Crystal	Symmetry	System	Method	Remark	Net moment [μB per atom]	measured
molybdenum diselenide	Pa-3	-	BEEF-vdW	-	0.67	-
Ag1 Co2 Ni3	P4/mmm	(001) biaxial strain, ε_∥ = +1.5%, ε_⊥ = 0	LDA	-	0.92	-
CuSeO3	P-1	-	PBEsol+SOC	not the ground state	0.20	CuSeO3 (Pnma): saturation moment per atom 0.16 μB (powder, SQUID magnetometry in 1 T)
S6 Ta1 Ti1 V1	P3m1	at the lattice parameters of TiSnTaS6	LDA	-	0.12	-
MnGaGe	P4/nmm	+0.75% shear strain between [110] and [001]	GAM	-	1.05	unstrained MnGaGe (Cu2Sb type, P4/nmm): saturation moment per atom 0.553 μB
Co2 Ga1 Sc3	P4/mmm	uniaxially strained by -2.4% along [001]	HSE06	-	0.25	-
Br5 Cl1 K2 V2	Amm2	-	LDA	not the ground state	0.60	-
Al1 Co5 Ta2	C222	uniaxially strained by +2.4% along [100]	PBEsol	-	0.22	-
As2 Co2 Ti1 V1	P-4m2	-	r²SCAN+rVV10	-	0.17	-
Ni1 Pd2	I4/mmm	uniaxially strained by +3% along [001]	OFR2	-	0.48	-
Al4 C2 Mn1 V3 Y2	Fmmm	-	vdW-DF-cx	not the ground state	0.19	-
MnSeTe	P3m1	-	PBEsol+SOC	-	1.02	-